Computed values

LaNi2P2 (I4/mmm); DFT (PBEsol); elastic stiffness c33 180.5 GPa; elastic stiffness c44 110.4 GPa; Poisson's ratio νH in the Hill approximation 0.244; longitudinal wave velocity of the polycrystalline aggregate 5.965 km s⁻¹; transverse elastic wave velocity in the polycrystal 3.470 km s⁻¹; ΘD (elastic) 465.6 K [experiment: Debye temperature = 426 K (ThCr2Si2-type body-centred tetragonal, ceramic, calorimetric, low-temperature heat capacity)]
W4Mo2C3Si3 (P3m1); DFT (PBEsol); elastic stiffness c33 451.3 GPa; elastic stiffness c44 220.9 GPa; Poisson's ratio νH in the Hill approximation 0.270; longitudinal wave velocity of the polycrystalline aggregate 6.562 km s⁻¹; transverse elastic wave velocity in the polycrystal 3.681 km s⁻¹; ΘD (elastic) 528.4 K
Sr2Ir3Ag (R-3m); DFT (PBEsol); elastic stiffness c33 191.2 GPa; elastic stiffness c44 49.30 GPa; direction-averaged ωp 3.422 eV; in-plane Drude plasma frequency 4.003 eV; bare c-axis plasma frequency ωp,c 1.755 eV; (ρλ)_avg over directions 13.74 10⁻¹⁶ Ω m²
Sc2NiPd (P4/mmm); hybrid DFT (HSE06); elastic stiffness c33 184.8 GPa; elastic stiffness c44 43.32 GPa; Poisson's ratio νH in the Hill approximation 0.336; longitudinal wave velocity of the polycrystalline aggregate 5.220 km s⁻¹; transverse elastic wave velocity in the polycrystal 2.596 km s⁻¹; ΘD (elastic) 338.3 K